Computed values

Task: estimate the PBE+D3 result for the rock salt LiCl(001) surface (d_slab = 7.7 Å).
Answer: ionization energy 6.92 eV

Q: What does SevenNet-l3i5+D3(BJ) (machine-learned potential) give for LaScTa2O8 (I-4, tetragonal)?
A: The volume is 12.5 Å³/atom.

Q: What does PBE give for the ordered Sn0.5Ge0.5O2(010) surface (Cmmm, orthorhombic) (d_slab = 13.3 Å)?
A: The surface energy is 0.92 J/m2.

Q: What does PBE+D4 give for the C_N defect (site 1 of 2) in β-Si3N4 (1 of 24 replaced)?
A: The net spin moment of the cell is 1 μB and the largest spin moment on one atom is 0.356 μB.

Task: estimate the EAM (force field) result for Fe3Cu (Pm-3m, cubic).
Answer: shear modulus (Hill average) 32.88 GPa, Young's modulus (Hill average) 89.80 GPa, highest zone-centre vibration of the computed cell 264.8 cm⁻¹, energy of mixing from Fe and Cu in the Fm-3m structure 6.666 meV/atom, Poisson's ratio (Hill average) 0.366 and longitudinal speed of sound in a polycrystal 4.407 km/s

Q: What does r²SCAN give for the (11-20) surface of In2CO (R3m) (7.4 Å film)?
A: The ionization energy is 4.95 eV.

Task: estimate the PBEsol result for the Cd_Ga defect (site 2 of 3) in ordered Ga0.5Al0.5P (P3m1, trigonal) (1 of 9 replaced).
Answer: lattice constant a 3.851 Å, lattice constant c 19.14 Å, mean distance from the doped site to its 4 nearest neighbours 2.506 Å and change in volume per atom 1.043 %

Q: What does PBEsol give for PtPdNi2Si3Ge (Pm, monoclinic)?
A: The formation energy is -0.58 eV/atom.

Q: What does PBE give for BaSn (Cmcm)?
A: The lattice constant a is 5.367 Å, the lattice constant b is 12.73 Å, the lattice constant c is 4.722 Å, the density is 5.272 g/cm³, the mean distance to the nearest neighbour is 3.333 Å and the shortest distance between two atoms is 3.005 Å.
In the lab, it shows a = 5.31, b = 12.485, c = 4.65 Å (on the paper's own axes).

Task: estimate the PBE result for the (110) surface of WGeSi (I4mm) (4.6 Å film).
Answer: surface energy 1.86 J/m2

Q: What does r²SCAN give for the Ge_Al defect in wurtzite AlN (P63mc, hexagonal) (1 of 18 replaced)?
A: The substitution energy is 5.46 eV.

Task: estimate the PBEsol result for InTl2GaSe4 (P2/m).
Answer: formation energy -0.44 eV/atom

Q: What does r²SCAN+D3(BJ) give for an isolated sheet of BiSbTe3 (C2/m, monoclinic) (2 ML)?
A: The computed band gap is 0.72 eV.

Q: What does rev-vdW-DF2 give for the P_S defect in tungstenite (WS2) (P63/mmc, hexagonal) (1 of 16 replaced)?
A: The substitution energy is 1.84 eV.

Q: What does PBEsol give for the neutral v_O defect (site 2 of 3) in CaV2O6 (C2/m, monoclinic) (supercell size: 27 atoms)?
A: The computed widest gap near the Fermi level is 2.168 eV and the computed gap between filled and empty levels is 0.116 eV.

Q: What does HSE06 give for ZrSnS4 (P2/m, monoclinic)?
A: The computed band gap is 0.48 eV.

Task: estimate the optB88-vdW result for an isolated sheet of Hf2ZrS2Se4 (Cm, monoclinic) (2 ML).
Answer: hole mass (harmonic mean over directions) 0.210 m_e

Task: estimate the PBE+D3 result for ordered Al0.125In0.125Ga0.75P0.25As0.75 (Cm, monoclinic).
Answer: hole mass (harmonic mean over directions) 0.087 m_e and energy of mixing from InGa3PAs3 and AlGa3PAs3 in the Pm structure 1.371 meV/atom

Task: estimate the HSE06@PBE result for ordered SnS0.5Se0.5 (Pmn21, orthorhombic).
Answer: computed smallest direct gap 1.144 eV

Task: estimate the PBEsol result for ordered PdGe0.5Si0.5 (P21/m, monoclinic).
Answer: lattice constant a 5.635 Å, lattice constant b 3.489 Å, lattice constant c 6.192 Å, density 8.556 g/cm³, mean distance to the nearest neighbour 2.451 Å and β of the conventional cell 90.04 °

Q: What does PBE give for a (0001) film of In2O3 (about 10 Å thick, with Y for the outermost In)?
A: The ionization energy is 3.67 eV.

Task: estimate the HSE06@PBE result for the B1 YN(001) surface (d_slab = 14.7 Å).
Answer: ionization energy 3.96 eV

Q: What does r²SCAN give for TaVN2 (P-6, hexagonal) (remark: doubtful: it includes the strain energy of another functional's geometry)?
A: The formation energy is -1.29 eV/atom.

Q: What does LDA give for an isolated sheet of SnBiSbTe4 (R-3m, rhombohedral) (number of layers: 1)?
A: The computed band gap is 0.74 eV.